HISS+SOC run on La₄SeS₃Cl₄ [Pm] finished: calculated band gap = 2.76 eV
PBEsol+SOC run on CaYCuAl [F-43m], on the lattice of CaYCuGa finished: calculated band gap = 0.00 eV
r2SCAN+SOC run on SrThF₆ [Fm3̄m] finished: calculated band gap = 7.29 eV
vdW-DF run on LiSc₂TaO₆ [P2₁/c] finished: calculated band gap = 3.91 eV
HSE run on Be2SnSiP4 [I-4] finished: calculated band gap = 1.63 eV
WC run on AuAl [P-6m2] finished: calculated band gap = 0.00 eV; vs experimental value: AuAl (phase not stated): band gap = 0 eV (metallic, no gap)
PBE0-1/3 run on ZnC₄H₄SeS₃ [P1], 2 GPa finished: calculated band gap = 4.15 eV
HSE06+D3(BJ) run on 3R-WS₂ [R3m], -0.5% axial strain in the [112̄0] direction finished: calculated band gap = 1.60 eV; vs experimental value: unstrained WS2 (3R, R3m): optical gap = 2.07 eV
r2SCAN+D3(BJ)-ATM run on NbWAsP [Imm2] finished: calculated band gap = 0.00 eV
N12-SX run on zinc-blende ZnSe [F4̄3m] finished: calculated band gap = 2.49 eV; vs experimental value: band gap = 2.67 eV (300 K, direct)
GGA-PBEsol run on Co₂NiCu₃Sn₆ [R3̄], 4 GPa finished: calculated band gap = 0.00 eV
HSE run on TaNO [I4₁md], (001) plane strained biaxially by -1.5% finished: calculated band gap = 2.73 eV; vs experimental value: unstrained TaNO (P21/c): band gap = 2.37 eV (powder, optical)